DFT results

## β-cristobalite O₂Si (space group Fd3̄m, #227)
QSGW with the vertex results
band gap by QSGW with the vertex: 10.19 eV
least direct gap by QSGW with the vertex: 10.19 eV
experiment: O2Si (P42/mnm): optical gap = 8.75 eV (single crystal, 290 K, optical absorption threshold); O2Si (phase not stated): band gap = 8.8 eV

## NbN(100) contact to MoSSe monolayer (Se side down)
r²SCAN+rVV10 with HSE06 band edges results
remark: this method failed a lab check: a barrier's change between two contacts, against spectra
electron barrier: 0.352 eV
hole barrier: 1.60 eV